pyrochlore In2Ru2O7 by DFT-HSE06 -> calculated minimum vertical gap between the valence and conduction bands 1.91 eV, bandgap calculated with spin–orbit coupling (SOC) 1.58 eV
NaLiGeWN4 (I-4) by DFT-r2SCAN -> bulk modulus K 106 GPa
VGa2Al (I4/mmm) by r²SCAN+rVV10 -> formation energy per atom -0.25 eV atom⁻¹
Os2As3Se (C2/m) by DFT-HSE06 -> calculated band-gap energy 0.75 eV
Ba2Sr3CaSi2O10(111) slab (Cmmm) by the study of a molecule's splitting in DFT (r²SCAN, on a path from the gas that only a learned potential relaxed) (remark: on the first side of (111)) -> r2SCAN activation energy for H2 dissociation from the gas phase 0 eV
MoO(PO4) (Cc) by r²SCAN+U -> volume 12.4 Å³/atom [measured: volume = 12.23 Å³/atom (300 K, diffraction)]
Ta3NbN4(11-20) slab (P-62m) by DFT-r2SCAN -> γ_surf 2.89 J/m²
Sn3Ge5S12 (P21) by DFT-r2SCAN -> crystal density 3.45 g/cc, decomposition energy ΔEd (compound minus competing phases) 8 meV atom⁻¹, cohesive energy (E_coh) 3.65 eV atom⁻¹
K3Mo4O12 (R-3) by r²SCAN+U -> net magnetization 0.00 μB/atom
B1 magnesium sulfide by EOM-CCSD -> average transition energy of the F-center absorption band at the EOM-CCSD level 3.52 eV, photon energy hν of the lowest F-centre band component (EOM-CCSD) 3.52 eV, F-band splitting from EOM-CCSD 0.00 eV
Ge9Se2 (P-3m1) by r²SCAN+rVV10 -> volume 23.4 Å³/atom
NaZr2N3 (P-3m1) by DFT-r2SCAN -> formation energy per atom -1.60 eV atom⁻¹